Calculated properties

potassium silver niobium sulfide K2AgNbS4 [Fddd] by r2SCAN+rVV10 → atomic volume 26.9 Å³/atom [measured: volume 27.62 Å³/atom (diffraction)]
hafnium germanide Hf5Ge3 [I4/mcm] by DFT-r2SCAN → atomic volume 18.9 Å³/atom
double hexagonal close-packed lanthanum, NM calculation by DFT-r2SCAN → atomic volume 37.3 Å³/atom [measured: La (P63/mmc): volume 37.42 Å³/atom (diffraction)]
RaSrNb4N8 [P-31m] by DFT-r2SCAN → atomic volume 17.2 Å³/atom
nickel aluminum oxide (NiAl2O4) [Pnma] by r2SCAN+U → atomic volume 9.4 Å³/atom
nickel gallium germanide NiGaGe [F-43m] by DFT-r2SCAN → atomic volume 14.8 Å³/atom
Hf3Zr [P-6m2] by DFT-r2SCAN → atomic volume 22.6 Å³/atom
KMo3Te3 [P63/m] by DFT-r2SCAN → atomic volume 27.4 Å³/atom
vanadium iron boride VFe2B4 [Immm] by DFT-r2SCAN → atomic volume 8.0 Å³/atom
zinc aluminum sulfide Zn5Al2S8 [I-4m2] by r2SCAN+rVV10 → atomic volume 19.8 Å³/atom
strontium tin iridium oxide Sr4Sn11IrO16 [P1] by DFT-r2SCAN → atomic volume 18.4 Å³/atom
Sc8Co8Ga39 intermetallic [I4/mmm], NM calculation by DFT-r2SCAN → atomic volume 16.0 Å³/atom
CrAl4 intermetallic [Cm] by DFT-r2SCAN → atomic volume 14.8 Å³/atom
Mg2RuGa intermetallic [P63/mmc] by DFT-r2SCAN → atomic volume 17.5 Å³/atom
Bi7ReSb24Se48 [Cm] by r2SCAN+rVV10 → atomic volume 28.4 Å³/atom
aluminium sulfide (Al2S3) [P-3m1] by r2SCAN+rVV10 → atomic volume 18.6 Å³/atom
Mn3Fe9Co intermetallic [P1] by DFT-r2SCAN → atomic volume 12.0 Å³/atom
CaTe3O8 [C2/c] by r2SCAN+rVV10 → atomic volume 13.2 Å³/atom [measured: volume 13.37 Å³/atom (diffraction)]
thallium monosulfide (TlS) [R-3m] by DFT-r2SCAN → atomic volume 25.3 Å³/atom [measured: TlS (I4/mcm): volume 25.76 Å³/atom (diffraction)]
zirconium molybdenum oxide ZrMoO4 [I41/amd] by HSEsol → atomic volume 10.1 Å³/atom
Y2Ir2Al intermetallic [Immm] by DFT (LDA) → atomic volume 19.2 Å³/atom
barium hafnium oxide Ba2Hf3O8 [C2/m] by DFT-r2SCAN → atomic volume 16.4 Å³/atom
TbPt2Al intermetallic [Pnma] by DFT-r2SCAN → atomic volume 18.5 Å³/atom
YTi2Ga4 [I4/mmm] by r2SCAN+rVV10 → atomic volume 17.5 Å³/atom [measured: volume 17.65 Å³/atom (diffraction)]
Ca3Pt2Zn intermetallic [Pnma] by DFT-r2SCAN → atomic volume 23.8 Å³/atom
scandium niobium silicide ScNbSi [P4/nmm] by DFT-r2SCAN → atomic volume 18.6 Å³/atom
Mg7Hf2Ni2 intermetallic [Cmmm] by DFT-r2SCAN → atomic volume 20.0 Å³/atom
Sc5N4 [C2/m] by DFT-PBEsol → atomic volume 12.5 Å³/atom
In2TeSe2 [I41md] by r2SCANh → atomic volume 35.2 Å³/atom
La3Cu4 intermetallic [Cmcm] by DFT-r2SCAN → atomic volume 21.9 Å³/atom
Mn28Ni intermetallic [I-43m] by DFT-r2SCAN → atomic volume 14.0 Å³/atom
calcium indate (CaIn2O4) [Pnma] by DFT-r2SCAN → atomic volume 12.6 Å³/atom